First-principles data

ilmenite NiTiO₃ by DFT-r2SCAN -> net magnetic moment 0.0 μB/atom; vs observed: saturation moment per atom = 0.446 μB (in a saturating field, 1.5 K, pulsed-field magnetisation)
B20 MnGe by DFT-r2SCAN -> net magnetic moment 0.0 μB/atom; vs observed: saturation moment per atom = 1 μB (cubic B20 (FeSi type), ceramic, high-field magnetisation)
Ba₃O₂Cl (P3̄m1) by DFT-r2SCAN -> net magnetic moment 0.0 μB/atom
MgCoNi (Amm2) by DFT-r2SCAN -> net magnetic moment 0.7 μB/atom
Dy2Sn2O7 (Fd-3m) by DFT-HSE06 (remark: 4f moments left out) -> net magnetic moment 0.0 μB/atom
Ga₂SnTe (I4̄2d) by r²SCAN+rVV10 -> net magnetic moment 0.0 μB/atom
xenotime-type ScPO₄ by r²SCAN+rVV10 -> net magnetic moment 0.0 μB/atom
Cu₃TaTe₄ (P4̄3m) by HSEsol -> net magnetic moment 0.0 μB/atom